We ran HSE06 on Ge2 Sc1 in Cmcm, #63 ((001) plane strained biaxially by -0.8%) and found that its computed band gap is 0.0 eV. In the lab, unstrained Ge2 Sc1 (Cmcm) shows a band gap of 0 eV (a metal, no gap). We ran PBEsol on Sm2CrMoO8 in I-4m2 (+3% uniaxial strain along [001]) and found that its computed band gap is 0.0 eV. When Se1 Te5 Ti2 Zr1 in P3m1, #156 is calculated with HSE06+D3(BJ), the computed band gap is 0.0 eV. When ordered In0.25Ga0.75P0.25Sb0.75 in Amm2, #38 is calculated with PBEsol, the computed band gap is 0.0 eV. When Cr3 Mg1 S8 V1 in R3m, #160 is calculated with PBEsol+DMFT, the computed band gap is 1.1 eV. When Cd3 S2 Te1 in Cm, #8 is calculated with evGW@r²SCAN, the computed band gap is 1.6 eV. We ran r²SCAN+rVV10 on Cu1 F4 Ge1 in C2/c, #15 (at 3 GPa) and found that its computed band gap is 0.9 eV. When Ag1 Cl1 H2 O1 in Pmma, #51 (ε_biax = +2% in the (001) plane, all other strains zero) is calculated with DD-r²SCANH, the computed band gap is 4.3 eV. When Ca1 Cd1 O1 S1 in P63mc, #186 (+1.5% [0001] uniaxial strain, lateral dimensions fixed) is calculated with MN12-SX, the computed band gap is 2.6 eV. We ran TPSSh on Ge1 Li2 S4 Zn1 in Fmm2, #42 and found that its computed band gap is 3.2 eV. As measured, Ge1 Li2 S4 Zn1 (α, orthorhombic) has a band gap of 4.07 eV. We ran PBEsol on Pd2Cu13 in P-1 (+1.5% biaxial strain in the (001) plane) and found that its computed band gap is 0.0 eV. When LiLaTi2O6 in Amm2 is calculated with r²SCANh, the computed band gap is 3.6 eV. We ran HSE06 on Ga3 Nb4 in P6/mmm, #191 (+1% axial strain in the [1-100] direction) and found that its computed band gap is 0.0 eV. We ran PBE0+SOC on Li2 O6 Se1 Si1 in R3, #146 (constrained to the Li2SiTeO6 lattice) and found that its computed band gap is 5.4 eV. When Cs2 F5 Mn1 in P4/mmm, #123 is calculated with PBEsol (remark: not the ground state), the computed band gap is 0.2 eV. We ran r²SCAN+D3(BJ) on Al1 In2 S4 in I-4, #82 and found that its computed band gap is 0.0 eV.